Calculated properties

crystal; space group; case; functional; remark; result; lab value
CaHgOS; P63mc; -; DFT-LDA; -; lowest optical phonon at the zone centre (negative if imaginary) 18.34 cm⁻¹; -
ZrPtS2Se2; -; sheet, +1.5% uniaxial strain along a shortest lattice vector; HSE06@PBE; -; calculated band gap 1.23 eV; -
BaSO₃; P2₁/m; -; DFT (PBEsol); -; mean distance from the Ba site to its 9 nearest neighbours 2.828 Å; -
In₂Ga₃N₅; R3m; under biaxial strain of -3.6% in the (0001) plane, other dimensions fixed; SevenNet-0+D3(BJ) (machine-learned potential); -; "energy relative to the unstrained cell 42.27 meV/atom; mean in-plane stress, positive in tension -15.56 GPa"; -
CrB-type YSi; -; under biaxial strain of +2.4% in the (100) plane, other dimensions fixed; MS2; -; calculated band gap 0.00 eV; unstrained YSi (Cmcm): band gap = 0 eV (metallic, no gap)
HfNiSi; F-43m; +1.5% biaxial strain in the (001) plane; DFT (PBE); doubtful; mean electron effective mass 0.74 m_e; -
Cd₂HgF₆; P3̄m1; -; SevenNet-l3i5 (machine-learned potential); -; formation energy -1.98 eV/atom; -
MnO₂; P4₂nm; under 4 GPa pressure; r2SCAN meta-GGA; -; "hole mass (harmonic mean over directions) 1.694 m_e; largest spin moment on one atom 2.369 μB"; MnO2 (P42/mnm) at ambient pressure: ordered moment = 2.34 μB (for Mn)
rock-salt NaCl; Fm-3m; -; DFT (PBEsol); -; calculated band gap 5.00 eV; band gap = 8.5 eV
Y₂Al₃N₅; I4/mmm; -; DFT (PBE); -; formation energy -1.21 eV/atom; -
CsOs2O6; Fd-3m; -; DFT (PBEsol); -; density of states within about 0.4 eV of the Fermi level 0.593 states/eV per atom; -
Ba₃HfSn₂O₉; Cmmm; -; DFT (PBEsol); -; "density 7.630 g/cm³; mean distance to the nearest neighbour 2.232 Å; lattice constant a 5.834 Å; lattice constant b 17.50 Å; lattice constant c 4.143 Å; mean distance from the Sn site to its 5 nearest neighbours 2.065 Å"; -
TiSiO₄; C2/m; +1.5% axial strain in the [010] direction; r2SCAN meta-GGA; -; "lattice constant a 9.521 Å; lattice constant b 3.756 Å; lattice constant c 7.261 Å; density 3.853 g/cm³; mean distance to the nearest neighbour 1.809 Å; shortest distance from Ti to its first shell of neighbours 1.902 Å"; -
wurtzite AlP; P6₃mc; +3% axial strain in the [11̄00] direction; DFT (PBEsol); -; volume 21.1 Å³/atom; -
K₂NaCl₃; P3̄m1; -0.75% (0001) biaxial strain; DFT (PBEsol); -; static dielectric constant 5.5; -
Ta₂W₃; Fmmm; -; DFT (PBE); -; density of states within about 0.2 eV of the Fermi level 0.580 states/eV per atom; -
Sn₃MoSe₈; P6̄m2; -; LAK; -; calculated band gap 0.00 eV; -
YInAlN3; P4mm; at 6 GPa; MACE-MPA-0 (machine-learned potential); -; volume 12.1 Å³/atom; -
Si₃GeO₈; P4/mmm; -; MACE-MPA-0 (machine-learned potential); -; volume 8.3 Å³/atom; -
Fe₂Si; P6₃/mmc; -; MACE-MPA-0 (machine-learned potential); -; volume 11.1 Å³/atom; -
YCu; Pm-3m; at 3 GPa; DFT (PBEsol); -; volume 19.4 Å³/atom; -
MnCoPtNi; Pmmm; -; DFT (PBE); -; net magnetic moment 1.42 μB/atom; -
TiSnSi₂O₈; P3; -; DFT (PBEsol); -; volume 19.2 Å³/atom; -
In₃AlP₄; Cm; -1.6% axial strain in the [001] direction; r2SCAN meta-GGA; -; "longest distance from Al to its first shell of neighbours 2.422 Å; mean transverse strain 0.434 %"; -
cubic spinel CoFe₂O₄; -; -; DFT (PBEsol); doubtful; volume 9.7 Å³/atom; -
HfSiO₄; P2₁/c; -; GW (G0W0@PBE); -; calculated band gap 4.85 eV; HfSiO4 (amorphous): band gap = 6.0 eV
cubic perovskite CsTlCl₃; Fm3̄m; -3% axial strain in the [111] direction; PBEsol+D3; -; mean electron effective mass 0.20 m_e; -
LiNbO₃; Pm3̄m; -; DFT (PBEsol); -; calculated smallest direct gap 2.474 eV; LiNbO3 (R3c): smallest direct gap = 3.8 eV (single crystal, optical absorption)
InGaAl2Sb4; Pm; -; PET-MAD-S 1.6 (machine-learned potential); without LO-TO splitting; highest zone-center phonon frequency 314 cm-1; -
Cd4SeTe3; P3m1; +2% biaxial strain in the (0001) plane, other dimensions held; r2SCAN meta-GGA; -; "hole mass (harmonic mean over directions) 0.229 m_e; mean in-plane stress, positive in tension 1.771 GPa"; -
GaAlN₂; Cm; -2% (010) biaxial strain; DFT (PBE); -; volume 10.9 Å³/atom; -
In₃GaTe₄; P3m1; -; PBE+D3; -; volume 34.9 Å³/atom; -